Calculated properties

Crystal, Space group, Case, experimental value, Theory, Calculated band gap [eV]
GaAlIn2N2As2, #25, "SL with (m, n) = (2, 2)", -, PBE, 0.0
Ga2TeSe, -, 2D slab, -, HSE06@PBE, 1.9
BaSrZrSnO6, Pmm2, 2 + 2 superlattice, -, PBE0@PBE, 4.6
PbSnSTe, #6, "SL with (m, n) = (1, 1)", -, HSE06, 0.8
yttrium tantalate, #119, -, YTaO4 (phase not stated): optical gap = 5.2 eV (luminescence excitation spectrum), optB88-vdW, 2.6
Ag2AlInTe4, I-4, 1 + 1 superlattice, -, r²SCAN, 1.1
GaAlSe3, Cc, -, -, GW (G0W0@PBE), 2.3
MoTeSe, R3m, -, -, LDA (VWN), 0.5
Bi2Se2Te, -, sheet, -, HSE06@PBE, 1.7
WMoSe4 (tungsten molybdenum selenide), #187, -, "Mo0.5W0.5Se2 (monolayer, P63/mmc): optical gap = 1.63 eV (monolayer, 12 K, photoluminescence)", HSE03, 1.1
RbLiSe (rubidium lithium selenide), #129, -, -, PBE, 2.4
ferrous iodide, -, "2D slab, 2L, parallel, top-layer I over bottom-layer Fe", -, r²SCAN, 0.0
wolframite-type scandium tantalate, #13, -, -, HSE03, 5.6
magnesium iodide, -, "2D slab, bilayer, one layer rotated by 180°, I directly above I", -, HSE06, 4.5
SnTe2, -, sheet, -, LDA, 0.0
tungsten disulphide, -, 2D slab, -, LDA, 1.9
MoSTe, -, 2D slab, -, PBE+D3(BJ), 1.2
WSeS, P-6m2, 4 + 4 superlattice, "WSeS (P3m1): optical gap = 1.9 eV (film, 1 layer, 0 K, photoluminescence)", LDA, 0.5
WMoS3Se, #156, "SL with (m, n) = (2, 2)", -, PBE0@PBE, 1.9
Sc2TaNbO8 (scandium tantalum niobium oxide), #65, "SL with (m, n) = (2, 2)", -, PBE0, 4.5
Ta-Mo compound TaMo, #221, "SL with (m, n) = (1, 1)", -, SCAN, 0.0
lithium gallium oxide, #156, -, "LiGaO2 (Pna21): optical gap = 5.6 eV (at an unstated temperature, on a sample made by ion exchange)", PBE, 0.9
indium monoselenide, -, "2D slab, bilayer, one layer rotated by 180°, Se directly above Se", -, r²SCAN, 1.6
In4AsPSb2, #6, "SL with (m, n) = (1, 1)", -, WC, 0.0